Calculated properties

With HSE06, we obtain for Rb2SiSb2 (space group Ibam) a bulk modulus of 16 GPa.
Calculations on Zn2CdMgTe4 (space group P3m1) with PET-OMat-S (machine-learned potential) yield a bulk modulus of 37 GPa.
With PET-OMAD-S (machine-learned potential), we obtain for ordered Ta0.5Nb0.5Al3 (space group Cmmm) a bulk modulus of 121 GPa.
Calculations on Co3MnLa2P4 (space group P-4m2) with PBEsol yield a bulk modulus of 159 GPa.
Calculations on C10H7As3 (space group P-1) with rVV10 yield a bulk modulus of 12 GPa.
Calculations on CuMo2Al3 (space group P4/mmm) with r²SCAN yield a bulk modulus of 148 GPa.
Calculations on Ag2ZnGeS2Se2 (space group Fmm2) with MACE-MPA-0+D3(BJ) (machine-learned potential) yield a bulk modulus of 57 GPa.
With r²SCAN, we obtain for Pd2BiTe3 (space group P-3m1) a bulk modulus of 54 GPa.
With PBEsol, we obtain for Zr6CuSn (space group Pm-3) a bulk modulus of 111 GPa.
With MACE-MPA-0 (machine-learned potential), we obtain for ordered Rb0.5Na2.5As (space group Immm) a bulk modulus of 17 GPa.
With PBEsol, we obtain for WIr2 (space group C2/m) a bulk modulus of 366 GPa.
When Ir0.75Ru0.25 (alloy, Fm-3m) is measured, the bulk modulus is 332 GPa (X-ray diffraction in a diamond anvil cell). Calculations on Ir3Ru (space group Pm-3m) with r²SCAN yield a bulk modulus of 370 GPa.